compound; space group; case; experiment; theory; V/N [Å³/atom]
Bi2WO6; No. 41; at 6 GPa; Bi2WO6 (Pca21) at ambient pressure: volume 13.55 Å³/atom (diffraction); r2SCAN meta-GGA; 13.0
LiHg2BSe4; I-4; -1.5% biaxial strain in the (001) plane; -; r2SCAN meta-GGA; 22.8
KAg2SbSe4; No. 121; -; -; DFT (PBEsol); 28.1
LiAlSe2; No. 122; -; -; PET-OMAD-S (machine-learned potential); 22.9
LaIr2B2; Fddd; -; -; DFT-LDA; 14.9
NaMoIn2F6; Fm-3m; -; -; r2SCAN meta-GGA; 15.9
La4NiIn3; No. 25; -; -; r2SCAN meta-GGA; 30.4
Pt2Ag3; Immm; -; -; DFT (PBEsol); 15.9